monoclinic ordered MoS$_{0.6}$Se$_{1.4}$ [#8], neutral Se interstitial ($\mathrm{Se_{i}}$), cell size N$_{atoms}$ = 45; HISS; calculated largest E$_{g}$ near the Fermi energy 1.516 eV; calculated highest occupied to lowest unoccupied eigenvalue gap 1.516 eV
tetragonal CaPdBN [#129], Sr-for-Ca substitution ($\mathrm{Sr_{Ca}}$), sublattice concentration 1/16; HISS+SOC; calculated largest E$_{g}$ near the Fermi energy 0.363 eV; calculated highest occupied to lowest unoccupied eigenvalue gap 0.363 eV
rhombohedral francium lead fluoride (FrPbF$_{3}$) [#161], Sn-for-Pb substitution ($\mathrm{Sn_{Pb}}$), sublattice concentration 1/6; DD-r2SCANH; calculated largest E$_{g}$ near the Fermi energy 5.887 eV; calculated highest occupied to lowest unoccupied eigenvalue gap 5.887 eV
monoclinic Ga$_{6}$PAs$_{4}$Sb [#6], neutral antisite Sb on the As sublattice ($\mathrm{Sb_{As}}$) (site 4 of 4), cell size N$_{atoms}$ = 24; B3PW91; calculated largest E$_{g}$ near the Fermi energy 1.100 eV; calculated highest occupied to lowest unoccupied eigenvalue gap 1.100 eV
orthorhombic calcium magnesium selenide (Ca$_{2}$MgSe$_{3}$) [#71], S-for-Se substitution ($\mathrm{S_{Se}}$) (site 2 of 2), sublattice concentration 1/15; B1WC; calculated largest E$_{g}$ near the Fermi energy 3.248 eV; calculated highest occupied to lowest unoccupied eigenvalue gap 3.248 eV
trigonal indium gallium phosphide (InGa$_{2}$P$_{3}$) [#156]; r2SCANh; calculated largest E$_{g}$ near the Fermi energy 1.871 eV; calculated highest occupied to lowest unoccupied eigenvalue gap 1.871 eV
orthorhombic silver cadmium gallium sulfide (AgCd$_{2}$GaS$_{4}$) [#31], Ge-for-S substitution ($\mathrm{Ge_{S}}$) (site 1 of 3), sublattice concentration 1/16; HSE06 (remark: doubtful); calculated largest E$_{g}$ near the Fermi energy 1.183 eV [measured: undoped AgCd2GaS4 (Pmn21): band gap = 2.15 eV (300 K)]
tetragonal copper mercury gallium selenide (CuHg$_{2}$GaSe$_{4}$) [#121], neutral vacant Se site ($\mathrm{Va_{Se}}$), cell size N$_{atoms}$ = 32; HSEsol; calculated largest E$_{g}$ near the Fermi energy 1.024 eV; calculated highest occupied to lowest unoccupied eigenvalue gap 1.024 eV
Y2Sc3InN6 [Pm]; r2SCANh; calculated largest E$_{g}$ near the Fermi energy 1.488 eV; calculated highest occupied to lowest unoccupied eigenvalue gap 1.488 eV
orthorhombic rubidium gold cadmium sulfide (RbAuCdS$_{2}$) [#54], neutral vacant S site ($\mathrm{Va_{S}}$), cell size N$_{atoms}$ = 40; DD-RSH-CAM; calculated largest E$_{g}$ near the Fermi energy 3.442 eV; calculated highest occupied to lowest unoccupied eigenvalue gap 3.442 eV [measured: undoped RbAuCdS2 (orthorhombic): band gap = 2.81 eV]
cubic SrTiO$_{3}$, Te-for-Ti substitution ($\mathrm{Te_{Ti}}$), sublattice concentration 1/7; DD-PBE0 (remark: doubtful); calculated largest E$_{g}$ near the Fermi energy 1.901 eV [measured: undoped SrTiO3 (Pm-3m): band gap = 3.2 eV (bulk)]
HfPb5O8 [Cccm], close pair; DD-RSH-CAM+SOC; calculated largest E$_{g}$ near the Fermi energy 3.143 eV; calculated highest occupied to lowest unoccupied eigenvalue gap 3.143 eV
trigonal silver aluminum sulfide (AgAlS$_{2}$) [#156]; SG4; calculated largest E$_{g}$ near the Fermi energy 1.803 eV; calculated highest occupied to lowest unoccupied eigenvalue gap 1.803 eV [measured: AgAlS2 (I-42d): band gap = 3.13 eV (single crystal, room-temperature gap)]
rhombohedral Sb$_{2}$Te$_{3}$; TM; calculated largest E$_{g}$ near the Fermi energy 0.221 eV; calculated highest occupied to lowest unoccupied eigenvalue gap 0.221 eV [measured: band gap = 0.3 eV (tetradymite, 298 K)]
AgP2BiS6 [P-1]; TM; calculated largest E$_{g}$ near the Fermi energy 1.264 eV; calculated highest occupied to lowest unoccupied eigenvalue gap 1.264 eV [measured: band gap = 1.7 eV (powder, 295 K, diffuse reflectance)]
davemaoite (CaSiO$_{3}$) [#221], Ba-for-Ca substitution ($\mathrm{Ba_{Ca}}$), sublattice concentration 1/8; HSE06; calculated largest E$_{g}$ near the Fermi energy 5.467 eV; calculated highest occupied to lowest unoccupied eigenvalue gap 5.467 eV